First-principles data

With r2SCAN+rVV10, we obtain for MgCdCl2 [R-3m] an atomic volume of 27 Å^3/atom.
Calculations on Rb2VCl2Br4 [I4/mmm] (spins 120° spiral) with DFT (PBEsol) yield a DOS near EF (about ±0.4 eV) of 0.453 states/eV per atom, a maximum local spin moment of 1.035 Bohr magnetons and an energy relative to the ferromagnetically initialized solution of 20.32 meV per V atom.
Calculations on VSe [P63/mmc] (+1.2% (10-10) biaxial strain) with HISS (remark: not the ground state) yield a net magnetization of 1.5 μB per atom.
When unstrained Ti4AlN3 (P63/mmc) is measured, the volume is 11.33 Å³/atom (diffraction). Calculations on Ti4AlN3 MAX phase (+1% (10-10) biaxial strain) with GFN1-xTB (tight binding) yield an atomic volume of 10 Å^3/atom.